Q: What does r2SCAN give for Rb2ZnGeTe4 (space group I-42m)?
A: The volume is 34.7 Å³/atom.

Task: estimate the HSE06 result for Pb2ZnSnTe4 (space group R-3m).
Answer: volume 31.0 Å³/atom

Task: estimate the r²SCAN+D3(BJ) result for CSe (space group Pnma) (under 1 GPa).
Answer: volume 23.8 Å³/atom

Q: What does MACE-MPA-0 (machine-learned potential) give for the sodium indium gallium oxide Na3In2GaO6 (space group P-31m) (under uniaxial strain of +2% in the [0001] direction)?
A: The volume is 12.7 Å³/atom.

Task: estimate the PBEsol result for Si (space group P21/m).
Answer: volume 20.6 Å³/atom
When Si (Fd-3m) is measured, the volume is 20.02 Å³/atom (300 K, diffraction).

Q: What does HSE06 give for chalcopyrite MgGeP2?
A: The volume is 22.0 Å³/atom.

Task: estimate the LDA result for GeO2 (space group Pna21) (+1% uniaxial strain along [100]).
Answer: volume 14.8 Å³/atom
Measurements on unstrained GeO2 (P42/mnm) find a volume of 9.26 Å³/atom (diffraction).

Task: estimate the LDA result for In2Al5As4P3 (space group R3m).
Answer: volume 22.7 Å³/atom

Q: What does PET-MAD-S 1.6 (machine-learned potential) give for Cs4AuHCl2 (space group P2/m) (+1% uniaxial strain along [010])?
A: The volume is 41.8 Å³/atom.

Q: What does HSE12s give for the Mo-Ru-Al compound MoRu3Al2 (space group P4/mmm)?
A: The volume is 13.5 Å³/atom.

Task: estimate the PBEsol result for ZnAg2SnTe4 (space group I-42m).
Answer: volume 31.2 Å³/atom

Q: What does MACE-MPA-0 (machine-learned potential) give for the Ti-Hf-Al compound Ti6HfAl (space group P-6m2)?
A: The volume is 17.5 Å³/atom.